DFT results

formula; symmetry; method; volume [Å³/atom]; observed
LuMgCrS4; Imma; r2SCAN meta-GGA; 21.1; -
CaNi4Zn; P-6m2; r2SCAN meta-GGA; 13.9; -
MgMoN2; P63/mmc; r²SCAN+rVV10; 9.6; volume 9.68 Å³/atom (298 K, diffraction)
Ga2TeS2; I41md; HSE06 hybrid DFT; 26.4; -
YHf2N3; P-3m1; r²SCAN+rVV10; 12.3; -
Mg6AgGa5; Cmmm; r2SCAN meta-GGA; 18.3; -
Hf9Mo4B; P63/mmc; r2SCAN meta-GGA; 19.1; volume 19.27 Å³/atom (diffraction)
Mn8CoNi9Al18; C2/m; r2SCAN meta-GGA; 12.6; -